Simulation summary

| compound | space group | functional | volume per atom [Å^3/atom] | measured |
|---|---|---|---|---|
| body-centered tetragonal elemental gallium | - | OFR2 | 17.4 | Ga (Cmcm): volume = 18.63 Å³/atom (220 K, diffraction) |
| Cd4ZnSe5 | R3m | PET-OMat-S (machine-learned potential) | 28.6 | - |
| Co10Ni3Pt3 | Imm2 | MACE-MPA-0 (machine-learned potential) | 12.0 | - |
| Ir6Zn5Ge | Cmmm | PET-MAD-S 1.6 (machine-learned potential) | 13.5 | - |
| CsK2InF4 | No. 8 | DFT (PBEsol) | 22.2 | - |
| YB | Cmcm | r2SCAN meta-GGA | 18.5 | - |
| SnSi8C | No. 8 | DFT (PBEsol) | 18.9 | - |
| SrSn2O3 | No. 63 | r2SCAN meta-GGA | 18.9 | - |
| Sr7CaRu4Ga4 | R3m | PET-OMAD-S (machine-learned potential) | 31.0 | - |
| MgZnO2 | No. 129 | rigid-ion Morse (force field) | 9.3 | - |
| Ir2S3 | Pbcn | r2SCAN meta-GGA | 15.8 | - |
| Ti3CrRu4 | No. 123 | PET-OMat-S (machine-learned potential) | 14.3 | - |